Calculated properties

Formula; Space group; Case; Functional; Remark; Result; experimental value
Cs4PdPtC4; P-3m1; Cu substituting for Pd, 1 in 4; DFT-PBE; -; "lattice constant a 5.771 Å; c-axis lattice parameter 10.47 Å; ⟨d_NN⟩ (dopant site, 2-fold coordination) 1.917 Å; relative change in volume per atom -0.095 %"; -
orthorhombic ordered Hf0.5Zr0.5O2; Pmmn, No. 59; (100)-oriented surface, 3.6 Å film; DFT-PBE; -; electron affinity 2.59 eV; -
WC-type niobium mononitride; -; (11-20)-oriented surface, 10.4 Å film; DFT-r2SCAN; -; surface formation energy 3.18 J/m2; -
elemental silver; -; -; DFT-PBEsol; -; atomic volume 16.6 Å³/atom; volume 17.05 Å³/atom (293 K, diffraction)
tetragonal zirconium oxide; P42/nmc, No. 137; (100)-oriented surface, 5.4 Å film; vdW-DF-cx; -; electron affinity 2.43 eV; ZrO2 (phase not stated): electron affinity 2.5 eV
platinum; -; neutral vacancy (V_Pt), 27-atom cell, from the pure elements; WC; doubtful: it includes the strain energy of another functional's geometry; defect formation enthalpy ΔH_f 0.98 eV; Pt (fcc, Fm-3m): vacancy formation energy 1.31 eV (quenching)
monoclinic tantalum vanadium oxide (TaVO5); P21/m, No. 11; (010)-oriented surface, 5.6 Å film; DFT-PBE; -; surface formation energy 0.43 J/m2; -
FeCo2NiPd4; Pm; -; MACE-MPA-0 (machine-learned potential); -; "VRH shear modulus G 71.73 GPa; isotropic Young's modulus in the Voigt–Reuss–Hill (VRH) scheme 189.5 GPa; maximum phonon frequency at Γ (simulation cell) 243.0 cm⁻¹; ΔE_mix vs. Pm FeCo2Ni5 and Pm FeCo2Pd5 35.89 meV atom⁻¹"; -
orthorhombic In3GaP2As2; Fmm2, No. 42; -; DFT-PBE; -; "transverse acoustic velocity v_T in polycrystalline form 2.510 km s⁻¹; Θ_D (elastic) 279.1 K"; -
wurtzite ZnO; P63mc; (10-10) surface, 11.4 Å film; HSE06@PBE; -; ionization energy 7.36 eV; ionisation energy 8 eV ((10-10) face)
GaAlSb2; R3m; (11-20) surface, 6.6 Å film; DFT-HSE06; -; ionization energy 5.15 eV; -
hexagonal molybdenum vanadium sulfide (MoVS4); P-6m2, No. 187; -; DFT (LDA); -; "density of states N(E) averaged over approximately E_F ± 0.4 eV 0.401 states/eV per atom; largest single-site spin moment (m_max) 0.003 μB; degree of spin polarisation around E_F -0.98 %"; -
Ge3SiO8; C2/m; -; DFT-HSE06; -; "calculated largest energy gap near the Fermi level 4.443 eV; calculated occupied-unoccupied gap 4.443 eV"; -
tetragonal zirconium molybdenum telluride (ZrMoTe8); P422, No. 89; -; PET-OMAD-S (machine-learned potential); without LO-TO splitting; maximum zone-center phonon frequency (no LO-TO splitting) 217 cm⁻¹; -
orthorhombic copper gold telluride (CuAuTe); Cmcm, No. 63; (010)-oriented surface, 4.4 Å film; DFT-PBEsol; -; surface formation energy 0.26 J/m2; -
hexagonal PbSi2C3; P63mc, No. 186; neutral C vacancy (V_C) (next to 4 Si), 36-atom cell, from the pure elements; PET-OMat-S (machine-learned potential); -; defect formation enthalpy ΔH_f 2.90 eV; -